Calculated properties

Crystal  Space group  System  experiment  Method  Calculated band gap Eg [eV]
hcp Ag  P63/mmc  (0001) surface, 14.4 Å film  bulk Ag (phase not stated): band gap 0 eV (a metal, no gap)  r2SCAN  0.0
(010)-oriented Al1 N2 O1 Ta1 surface  Cc  6.1 Å film  -  B3LYP  2.6
Ga1 N6 Sc5  P-62m  -  -  HSE03  1.7
(001)-oriented ordered Mg0.5Zn0.5O surface  I4_1/amd  6.4 Å film  Mg0.5Zn0.5O (alloy): band gap 4.5 eV (film, metastable solid solution)  PBE0@PBE  3.8
Hg3 Li1  P6_3/mmc  -  band gap 0 eV (DO_19, a metal, no gap)  LDA (VWN)  0.0
B1 In1 N2  P3m1  -  -  HSE06@PBE  1.9
Cd1 Sb2 Sn1  -  thin (11-20)-oriented layer, about 7 Å thick (on the ordered crystal's own axes), with As for the outermost Sb  -  PBE+D3(BJ)  0.0
Ni1 Pt1 Zn2  -  thin (110)-oriented layer, about 9 Å thick ({101} on the underlying tetragonal axes), with Co for the outermost Ni  -  r2SCAN  0.0
rutile MgF2  P42/mnm  (100) surface, 9.3 Å film  bulk MgF2 (P42/mnm): band gap 12.4 eV (reflectance)  HSE06@PBE  8.7
(010)-oriented Hg3 Se1 Te4 Zn2 surface  Cm  9.0 Å film  -  PBE  0.9
In3GaSe3Te  -  sheet  -  HSE06  2.3
ordered In0.5Ga0.5Se  Cm  -  -  HSE06@PBE  1.5